Simulation summary

Within GGA-PBEsol, ordered MgS0.5Se0.5 [R-3m, No. 166] is found to have an elastic stiffness coefficient c33 of 135.8 GPa, an elastic stiffness coefficient c44 of 49.81 GPa, an isotropic Poisson ratio (VRH) of 0.221, an isotropic aggregate V_P of 6.230 km/s, a v_t (polycrystal) of 3.727 km/s and an elastic-constant Debye temperature T_D of 462.1 K.

Within r2SCAN+SOC, ScZrV2As2 [I4mm, No. 107] is found to have a formation enthalpy of -1.01 eV/atom.

Y2Ni4Ge2SbAs [Amm2, No. 38] was studied in PET-OMat-S (machine-learned potential), where its mean atomic volume equals 17.0 Å3/atom.

MgZr4Cu [P4/mmm, No. 123] was studied in PET-OMat-S (machine-learned potential), where its mean atomic volume equals 21.3 Å3/atom.

NaAuC2 [P4/mmm, No. 123] was studied in GGA-PBEsol (remark: without LO-TO splitting), where its top zone-centre optical mode equals 2002 cm-1. In the lab, NaAuC2 (P4/mmm) shows a highest zone-centre phonon of 1997 cm⁻¹ (powder, Raman).

Ca4Au4Sb3As [Imm2] was studied in r²SCAN (remark: without LO-TO splitting), where its top zone-centre optical mode equals 204 cm-1.

Within HSE, HfTiPd [P4/nmm, No. 129] is found to have a mean atomic volume of 17.7 Å3/atom.

SnS2 [Pbca, No. 61] (with the lattice vectors of ZrS2) was studied in r²SCAN, where its average nearest-neighbor distance equals 2.528 Å and its average distance from the Sn site to its 7 nearest neighbors equals 2.663 Å.

Within HSE, GeSi5C5Sn [P3m1, No. 156] (at a pressure of 5 GPa) is found to have a mean atomic volume of 12.2 Å3/atom.

Within SOGGA, Zn3Al [Imm2, No. 44] (remark: doubtful: it relaxed to a cell whose proportions differ from the given one's by over 8%) is found to have a mean atomic volume of 14.7 Å3/atom.

Within r²SCAN, La3LuO6 [P3m1, No. 156] (at a pressure of 10 GPa) is found to have a calculated bandgap of 4.28 eV.

Within r2SCAN+rVV10, TaMnIrNi [Pmmm, No. 47] is found to have a calculated bandgap of 0.00 eV.

Within r²SCAN, ScGe [Cmcm, No. 63] is found to have a mean atomic volume of 19.1 Å3/atom.

Within WC, hexagonal diamond Si (under biaxial strain of +3% in the (10-10) plane, other dimensions fixed) is found to have a strain-induced change in total energy of 24.94 meV per atom and an average in-plane normal stress (+ tensile, − compressive) of 6.235 GPa.

ScSO [Cm] was studied in MS0, where its calculated bandgap equals 2.39 eV.

YCuTe2 [P3m1, No. 156] was studied in HSE, where its calculated bandgap equals 1.28 eV. When YCuTe2 (low-temperature trigonal, P-3m1) is measured, the band gap is 0.6 eV (ceramic).

V5Ag [Cmmm, No. 65] was studied in HSE, where its mean atomic volume equals 13.7 Å3/atom.

W2RhAg [I4/mmm, No. 139] was studied in SOGGA, where its DOS near E_F (about ±0.2 eV) equals 0.924 states/eV per atom and its average electron speed at the Fermi level equals 3.590 10⁵ m/s.

Within LAK, Na2MgI4 [I4/mmm, No. 139] is found to have a mean atomic volume of 39.2 Å3/atom.

Within HSE, V3Ru2Ir [C2/m, No. 12] is found to have a lowest zone-center optical phonon frequency (negative if imaginary) of -53.13 cm-1.

Within r²SCAN, NaBC [P63/mmc] is found to have a formation enthalpy of -0.17 eV/atom.

NaHTe [P21/m, No. 11] was studied in GGA-PBEsol (remark: doubtful: two programs disagree under PBEsol), where its lowest zone-center optical phonon frequency (negative if imaginary) equals -149.9 cm-1.

Within HSE, Nb2Ru [P-3m1, No. 164] (at a pressure of 2 GPa) is found to have a DOS near E_F (about ±0.2 eV) of 0.317 states/eV per atom.

Within HSE06+D3(BJ), TaMoCSe2 [P3m1] (remark: without LO-TO splitting) is found to have a top zone-centre optical mode of 680 cm-1.

Within r2SCAN+SOC, In3Ga3SbAs5 [Pmm2, No. 25] is found to have a mean atomic volume of 26.5 Å3/atom.

Within PET-OMAD-S (machine-learned potential), CdHgZnSe3 [Cm] is found to have a bulk modulus of 53 GPa.

NiTiAl2 [P3m1, No. 156] was studied in GGA-PBEsol (remark: without LO-TO splitting), where its top zone-centre optical mode equals 330 cm-1.

Within GGA-PBEsol, ScTiRh4Ge4 [Cmmm, No. 65] is found to have a DOS near E_F (about ±0.4 eV) of 0.574 states/eV per atom, an arithmetic mean of the Voigt and Reuss shear moduli of 50.52 GPa, an aggregate Young's modulus Y (VRH) of 137.4 GPa, a maximum zone-centre phonon frequency ω_max of the modelled cell of 340.6 cm-1, a mixing enthalpy with respect to I4/mmm ScRh2Ge2 and I4/mmm TiRh2Ge2 of 1.374 meV per atom and an isotropic Poisson ratio (VRH) of 0.360.

beta-AgMgSb [P4/nmm, No. 129] was studied in HISS, where its calculated bandgap equals 0.00 eV. In experiments on AgMgSb (I-4c2), the band gap is 0.16 eV (estimate from experiment).

Hf3CO2 [Immm, No. 71] was studied in GGA-PBEsol, where its lowest zone-center optical phonon frequency (negative if imaginary) equals 63.37 cm-1.

Within HSE, BeHg3S4 [I-42m, No. 121] (-1% biaxial strain parallel to (001)) is found to have a lowest zone-center optical phonon frequency (negative if imaginary) of 33.26 cm-1.

Within GGA-PBEsol, Hf4Al [I4/m] is found to have a resistivity ρ at 300 K of 82.5 uOhm cm.